DFT results

## intermetallic MgHfIrAl in F-43m, cubic, cell parameters taken from MgHfIrGa
DFT-PBEsol results
electronic DOS in a window of about ±0.2 eV centered on the Fermi energy: 0.211 states/eV per atom
mean magnitude of the group velocity on the Fermi surface: 3.133 10⁵ m/s

## hexagonal cadmium(II) selenide, external pressure of 2 GPa
hybrid DFT (HSE06) results
calculated E_gap: 1.65 eV
measured: CdSe (wurtzite, P63mc) at ambient pressure: band gap 1.73 eV

## strontium bismuth oxide SrBi2O6 in P-31m, trigonal, (10-10) plane strained biaxially by +3%
DFT-PBEsol results
remark: without LO-TO splitting
highest phonon wavenumber at q = 0 (without LO–TO splitting): 546 cm⁻¹

## Zr4CuAg in P4/mmm
LAK results
electronic DOS in a window of about ±0.2 eV centered on the Fermi energy: 0.553 states/eV per atom

## intermetallic ScAgZn2 in F-43m, cubic
HISS results
remark: without LO-TO splitting
highest phonon wavenumber at q = 0 (without LO–TO splitting): 243 cm⁻¹

## S3Se3Sn2Ti in P3m1, trigonal
r2SCAN+D3(BJ) results
remark: without LO-TO splitting
highest phonon wavenumber at q = 0 (without LO–TO splitting): 345 cm⁻¹

## magnesium nickel phosphide MgNiP in P4/nmm, tetragonal
DFT (r2SCAN) results
ρ0 × λ (∥ c): 17.62 10⁻¹⁶ Ω m²

## indium aluminum phosphide InAl3P4 in P-43m, cubic
hybrid DFT (HSE06) results
calculated E_gap: 2.43 eV

## PdSi in P4/nmm
hybrid DFT (HSE06) results
volume per atom: 14.1 Å³/atom
measured: PdSi (Pnma): volume 14.65 Å³/atom (diffraction)

## intermetallic ZrIr2Fe in P4/mmm, tetragonal
DFT-PBEsol results
net spin moment: 0.44 μB/atom

## intermetallic Hf3ScCo2 in Fmm2, orthorhombic
CHGNet 0.3.0 (machine-learned potential) results
maximum phonon frequency at Γ (simulation cell): 152.8 cm⁻¹
ΔH_mix relative to Sc2Co (I4/mcm) and Hf2Co (I4/mcm): 10.29 meV per atom

## CGeSi6Sn4 in C2, monoclinic, (001) plane strained biaxially by +2.4%
DFT (r2SCAN) results
lattice parameter along the a axis: 5.786 angstrom
unit-cell edge length b: 17.49 angstrom
c-axis length: 5.534 angstrom
mass density: 4.318 g cm⁻³
⟨dNN⟩: 2.324 angstrom
shortest center-to-vertex distance in the Sn coordination polyhedron: 2.305 angstrom